DFT results

v2-sregTM predicts that CrFePd8Au2 [Fmmm] (remark: not the ground state) has an electronic density of states near the Fermi level (within about 0.4 eV) of 0.994 states/eV per atom, a spin polarization around the Fermi energy of 7.16 % and a largest atomic spin magnetic moment of 3.315 Bohr magnetons.
r2SCAN meta-GGA predicts that intermetallic Li₂AgSn [F4̄3m] has a mean atomic volume of 17.5 Å³/atom. In the lab, it shows a volume of 17.58 Å³/atom (diffraction).
MACE-MPA-0 (machine-learned potential) gives hafnium zirconium ruthenium antimonide (HfZrRu₂Sb₂) [P4̄m2] (+1.2% uniaxial strain along [110]) a lowest zone-center optical phonon frequency (negative if imaginary) of 92.92 cm⁻¹.
RPA@r2SCAN predicts that Al1 As1 S1 Si1 [P3m1] has a formation enthalpy of -0.65 eV atom⁻¹.
r2SCAN meta-GGA gives tin lead silicide (SnPb₄Si₃) [Amm2] a mean Pb–neighbor distance (4 nearest neighbors) of 2.888 angstrom.
r2SCAN meta-GGA gives intermetallic PdAg₂Sn₄ [R3̄m] a lowest zone-center optical phonon frequency (negative if imaginary) of 35.80 cm⁻¹.
r2SCAN meta-GGA predicts that W [Pm3̄n] (+2.4% biaxial strain in the (110) plane) has an electronic density of states near the Fermi level (within about 0.2 eV) of 0.305 states/eV per atom, an E(ε) − E(0) of 29.13 meV/atom and an average in-plane normal stress (+ tensile, − compressive) of 11.63 GPa.
r2SCAN-L predicts that intermetallic AgNi₃Al₄ [Cmmm] has an electronic density of states near the Fermi level (within about 0.2 eV) of 0.325 states/eV per atom.
DFT (PBEsol) predicts that indium gallium phosphide (In₂Ga₅P₇) [R3m] has a bulk modulus K of 78 GPa.
DFT (PBEsol) gives magnesium cadmium zinc selenide (MgCd₃Zn₂Se₆) [P3m1] (+2.4% biaxial strain in the (11-20) plane) (remark: without LO-TO splitting) a highest optical phonon frequency at Γ of 295 cm⁻¹.
rVV10 gives Mo3 S4 Se1 Te1 [Cm] (at 2 GPa) a mean atomic volume of 19.6 Å³/atom.
HSE06 hybrid DFT predicts that intermetallic AuCu₅ [P6̄2m] (on the lattice of AuZn5) has a theoretical band gap Eg of 0.00 eV.
GW (G0W0@r2SCAN) predicts that Br1 Ca4 Cl3 Se2 [Cm] has a theoretical direct band gap of 5.727 eV.
DFT-LDA gives fluorite-type HgF₂ a theoretical band gap Eg of 0.83 eV.
DD-r2SCANH gives Ge1 O4 Zr1 [C2/m] a theoretical band gap Eg of 6.96 eV.
PBE0 gives S5 Sn3 Te1 [P31m] a theoretical direct band gap of 2.526 eV.
GW (G0W0@r2SCAN) predicts that Bi1 Br3 Cl3 Li2 Rb1 [P1] has a theoretical direct band gap of 5.790 eV.
r2SCAN meta-GGA predicts that beryllium mercury sulfide (BeHgS₂) [Cm] (-0.75% biaxial strain in the (001) plane) (remark: without LO-TO splitting) has a highest optical phonon frequency at Γ of 555 cm⁻¹.
HISS+SOC predicts that Mg4 Se2 Sn1 Te3 [R3m] (-1% biaxial strain in the (0001) plane) has a mean atomic volume of 24.7 Å³/atom.
SevenNet-0 (machine-learned potential) gives rubidium cadmium yttrium fluoride (RbCdYF₆) [P312] a bulk modulus K of 23 GPa.
DFT (PBEsol) gives Co1 Ni1 Sc2 Zn2 Zr2 [I4mm] an electronic density of states near the Fermi level (within about 0.4 eV) of 0.817 states/eV per atom, a modulus of rigidity (Hill average) of 41.17 GPa, a Young's modulus (Voigt–Reuss–Hill average) of 109.9 GPa, a highest phonon frequency at q = 0 for the cell used in the calculation of 254.6 cm⁻¹, an enthalpy of mixing ΔH_mix from the P4mm end members ScZrCoZn and ScZrNiZn of -2.079 meV/atom and a polycrystalline Poisson's ratio ν (Hill average) of 0.334.
WC gives tantalum niobium nitride (TaNbN₂) [P6̄2m] an electronic density of states near the Fermi level (within about 0.4 eV) of 0.112 states/eV per atom.
HSE06 hybrid DFT gives Au2 Ge1 Te4 Zn1 [I4̄] (on the lattice of Ag2ZnGeTe4) (remark: doubtful: the k-points may have missed a band edge, or a crossing of bands) a theoretical band gap Eg of 0.16 eV.
DFT (PBEsol) gives intermetallic RuCu [I4₁/amd] a mean atomic volume of 12.4 Å³/atom.
SevenNet-l3i5 (machine-learned potential) predicts that Cd4S2SeTe [I-42m] has a lowest zone-center optical phonon frequency (negative if imaginary) of 44.40 cm⁻¹.
DFT (PBEsol) gives sodium iridium selenide (NaIrSe₂) [P3̄m1] a lowest zone-center optical phonon frequency (negative if imaginary) of 116.2 cm⁻¹.
DFT (PBEsol) predicts that intermetallic BaAgIn₂ [R3m] has a formation enthalpy of -0.33 eV atom⁻¹.
PET-MAD-S 1.6+D3(BJ) (machine-learned potential) gives As1 Ge1 Se1 [Pnna] (-1.5% biaxial strain in the (001) plane) a lowest zone-center optical phonon frequency (negative if imaginary) of 22.33 cm⁻¹.
r2SCAN+D3(BJ)-ATM predicts that Cd2 Ge1 Se4 [I4̄2m] (remark: doubtful: it includes the strain energy of another functional's geometry) has a formation enthalpy of -0.55 eV atom⁻¹.
HSE06 hybrid DFT predicts that Ge1 V1 W1 [I4mm] has a mean atomic volume of 14.3 Å³/atom.
DFT (PBEsol) gives KZn2InSe4 [I222] (remark: without LO-TO splitting) a highest optical phonon frequency at Γ of 318 cm⁻¹.
DD-RSH-CAM predicts that zinc titanium oxide (ZnTiO₃) [Cmc2₁] (+3% uniaxial strain along [010], other dimensions held) has a theoretical direct band gap of 5.314 eV. In the lab, unstrained ZnTiO3 (R-3) shows a band gap of 3.06 eV.